First-principles data

- tetragonal Pd2Th3O8 (space group I4/mmm): r2SCAN volume per atom 14 Å^3/atom
- tetragonal Fe4NiPd2Au (space group P4/mmm): r2SCAN volume per atom 13 Å^3/atom
- monoclinic Rb2CoMnS4 (space group C2): r2SCAN volume per atom 27 Å^3/atom
- orthorhombic LuBiSe3 (space group Cmc2_1): vdW-DF3-opt2 volume per atom 28 Å^3/atom
- tetragonal Pu2MgRu (space group P4/mmm): PBE volume per atom 23 Å^3/atom
- Zr3Ti3B2S4 (space group P3m1): r2SCAN volume per atom 15 Å^3/atom
- orthorhombic Zr2Ga7Ge (space group Imm2), no spin: PBE volume per atom 18 Å^3/atom
- cubic NaSr4B3N6 (space group Im-3m): PBE volume per atom 16 Å^3/atom; vs measured: volume = 15.48 Å³/atom (diffraction)
- RbTl4Br5 (space group R-3m): r2SCAN+rVV10 volume per atom 31 Å^3/atom
- LiNiPd2 (space group P4mm): r2SCAN volume per atom 13 Å^3/atom
- orthorhombic RbCuO2 (space group Cmcm), no spin: r2SCAN volume per atom 19 Å^3/atom; vs measured: RbCuO2 (Cmcm): volume = 19.50 Å³/atom (diffraction)
- monoclinic BaReO3Cl3 (space group Cc): r2SCAN+rVV10 volume per atom 22 Å^3/atom
- CrCu2 (space group Fd-3m): PBE volume per atom 13 Å^3/atom
- tetragonal RbBF4 (space group I4_1/amd): r2SCAN volume per atom 15 Å^3/atom; vs measured: RbBF4 (Pnma): volume = 15.61 Å³/atom (diffraction)
- LiPbBr3 (space group Cmcm): r2SCAN volume per atom 27 Å^3/atom
- monoclinic La2MgHfO6 (space group P2_1/c): r2SCAN volume per atom 13 Å^3/atom
- orthorhombic PNH3Cl3 (space group Pmn2_1): r2SCAN+rVV10 volume per atom 16 Å^3/atom
- orthorhombic AlNbO4 (space group Cmcm): PBE volume per atom 12 Å^3/atom
- cubic K3AgO (space group Pm-3m): HSE06 volume per atom 30 Å^3/atom
- Li10Co5I24 (space group P-1): r2SCAN+rVV10 volume per atom 30 Å^3/atom
- rhombohedral Li4Pd3O8 (space group R-3m): r2SCAN volume per atom 10 Å^3/atom
- rhombohedral SrSnO3 (space group R-3): r2SCANh volume per atom 15 Å^3/atom; vs measured: SrSnO3 (Pnma): volume = 13.07 Å³/atom (diffraction)
- orthorhombic LaCrSb3 (space group Pbcm): r2SCAN+rVV10 volume per atom 26 Å^3/atom
- monoclinic Ba2BiAcO6 (space group C2/m): r2SCAN volume per atom 18 Å^3/atom
- tetragonal CaSO4 (space group P4_2/mcm): r2SCAN volume per atom 13 Å^3/atom; vs measured: CaSO4 (Cmcm): volume = 12.72 Å³/atom (diffraction)
- Pt2AgAu (space group R-3m): r2SCAN volume per atom 16 Å^3/atom
- FeCoPt (space group I4mm): PBE volume per atom 13 Å^3/atom
- hexagonal EuPt5 (space group P6/mmm): r2SCAN volume per atom 18 Å^3/atom
- CaAl2S4 (space group I-4): r2SCAN volume per atom 23 Å^3/atom
- monoclinic CuBS2 (space group P2_1/c): r2SCAN volume per atom 15 Å^3/atom
- ZrPd3 (space group Pm-3m): r2SCAN volume per atom 16 Å^3/atom; vs measured: ZrPd3 (P63/mmc): volume = 15.74 Å³/atom (diffraction)
- rhombohedral Mn3CuSi4 (space group R3): r2SCAN volume per atom 12 Å^3/atom